Simulation summary

Cd₅PbS₆ (space group Cm)
functional: PET-OMat-S (machine-learned potential)
G_VRH: 11.74 GPa
Hill-averaged Young's modulus: 32.58 GPa
ν_H: 0.388
polycrystalline P-wave velocity: 3.649 km s⁻¹
transverse sound velocity v_t of the polycrystalline aggregate: 1.562 km s⁻¹
Debye temperature Θ_D from the average sound velocity: 173.8 K

HfRhGe (space group P-62m), -2% biaxial strain in the (0001) plane
functional: r2SCAN meta-GGA
unit-cell parameter a: 6.438 Å
c lattice constant: 3.998 Å
theoretical density: 12.29 g/cm3
nearest-neighbor distance averaged over all atoms: 2.579 Å
minimum first-shell coordination distance d_min of Rh: 2.471 Å
maximum first-shell bond length around rhodium: 3.127 Å
observed: unstrained HfRhGe (P-62m): a = 6.591, c = 3.882 Å (X-ray powder diffraction)